First-principles data

tetragonal PtPdS2 (space group I4122) by TM → volume 18.5 Å³/atom
orthorhombic AlGa2InSb4 (space group Pmm2) by PET-MAD-S 1.6 (machine-learned potential) → volume 30.5 Å³/atom
monoclinic CsClF2 (space group C2/m) by PBEsol → lattice constant b 4.846 Å, density 3.043 g/cm³, mean distance to the nearest neighbour 2.142 Å, β of the conventional cell 104.4 °
trigonal CoSrO6Br (space group P312) by LDA+U → theoretical band gap 1.31 eV
cubic Ru2TaMg (space group Fm-3m) by PET-OMAD-S (machine-learned potential) → bulk modulus 200 GPa
monoclinic GeSi3 (space group C2/m) by LDA → volume 20.3 Å³/atom
tetragonal RhCaN (space group P42/mmc) by r2SCAN → density of states within about 0.4 eV of the Fermi level 0.420 states/eV per atom
BaCa2Br6 (space group P-31m), +2.4% uniaxial strain along [0001], other dimensions held by PET-OMat-S (machine-learned potential) → lowest optical phonon at the zone centre (negative if imaginary) 26.61 cm⁻¹
rhombohedral Au3Na2KSbP (space group R3m), +0.8% equibiaxial strain in (0001) by PET-OMat-S (machine-learned potential) → volume 26.0 Å³/atom
orthorhombic Pt2PdSrO6 (space group Cmmm), +1.5% equibiaxial strain in (100) by HSE06 (remark: without LO-TO splitting) → top optical phonon 718 cm-1
hexagonal ZnLaAs (space group P63/mmc) by PET-MAD-S 1.6 (machine-learned potential) → lowest optical phonon at the zone centre (negative if imaginary) -41.20 cm⁻¹
orthorhombic PdFrO2 (space group Cmcm) by HSE06 → theoretical band gap 0.00 eV
ZnV2O6 (space group Amm2) by r²SCAN+D3(BJ)-ATM → energy of formation -2.24 eV/atom
ZrPd2Au (space group I4/mmm) by HISS → density of states within about 0.2 eV of the Fermi level 0.270 states/eV per atom, mean Fermi velocity 7.186 10⁵ m/s
trigonal Ga3PtSc2 (space group P3m1) by r2SCAN → theoretical band gap 0.00 eV
orthorhombic Ga3In2AsSb4 (space group Imm2) by HSE06 (remark: doubtful: the gap is so narrow that the bands may be inverted) → mean electron mass 0.02 m_e
cubic Fe2MnSi (space group Fm-3m), uniaxial [001] strain of -1.5% by PBEsol+DMFT → largest lasting moment of a d shell in the paramagnet 2.655 μB, largest instantaneous moment of a d shell 3.003 μB
orthorhombic P2Se5 (space group Fdd2) by optB88-vdW (remark: doubtful: it includes the strain energy of another functional's geometry) → energy of formation 0.06 eV/atom
tetragonal FeMn2Ti3 (space group P4/mmm), +3% equibiaxial strain in (001) by PBEsol → density of states within about 0.2 eV of the Fermi level 0.813 states/eV per atom, spin polarisation near the Fermi level -43.96 %, largest spin moment on one atom 0.861 μB, energy relative to the unstrained cell 25.62 meV/atom, mean in-plane stress, positive in tension 10.48 GPa
monoclinic Sr5BaSSe3Te2 (space group Cm), uniaxial [100] strain of -0.8% by DD-RSH-CAM → theoretical smallest direct gap 3.396 eV
trigonal AlGaN2 (space group P3m1), -1.2% equibiaxial strain in (10-10) by r2SCAN → lattice constant c 5.035 Å, density 4.823 g/cm³, mean distance to the nearest neighbour 1.893 Å, shortest distance from Ga to its first shell of neighbours 1.924 Å, longest distance from Ga to its first shell of neighbours 1.951 Å, strain normal to the (10-10) plane 0.743 %
RbK3O2 (space group P-4m2) by PBEsol → hole mass (harmonic mean over directions) 3.303 m_e, shear modulus (Hill average) 12.01 GPa, Young's modulus (Hill average) 31.77 GPa, elastic constant C11 45.89 GPa, elastic constant C12 31.99 GPa
cubic InVF3 (space group Pm-3m), -2% equibiaxial strain in (111) by PBEsol → highest zone-centre vibration of the computed cell 474.8 cm⁻¹, largest spin moment on one atom 2.288 μB, energy relative to the unstrained cell 0.895 meV/atom, mean in-plane stress, positive in tension -0.671 GPa
Ba2CdWO6 (space group I4/m), at 2 GPa by PBEsol (remark: without LO-TO splitting) → top optical phonon 826 cm-1; vs experiment: Ba2CdWO6 (Fm-3m) at ambient pressure: highest zone-centre phonon 845 cm⁻¹ (powder, Raman)